Crystal  Symmetry  experimental value  Functional  Average volume per atom [Å³ per atom]
Sr4Cu3Hg  P-6m2, #187  -  r2SCAN  33.5
TbCd3  P63/mmc, #194  volume = 23.12 Å³/atom (diffraction)  r2SCAN  23.2
Ba2ZnAlGe2  P3m1, #156  -  PBEsol  27.1
Fr2PoO3  P-1, #2  -  r2SCAN  26.5
SrP3  C2/m  -  r2SCAN+rVV10  21.9
YSeF  Pmmn, #59  YSeF (Pnma): volume = 21.28 Å³/atom (diffraction)  r2SCAN+D4  24.1
LaHoO2Te  P4/nmm, #129  -  r2SCAN  20.6
monoclinic NiP2  C2/c, #15  volume = 14.59 Å³/atom (diffraction)  PBEsol  14.2
ThAsTe2  Cmcm  -  r2SCAN+rVV10  28.7
Sc3N2H2  R-3m, #166  -  PBE  10.3
Li2HfBr6  C2/m  -  r2SCAN+rVV10  26.7
HfSnTe4  Cmc21  -  HSE06+D3  29.0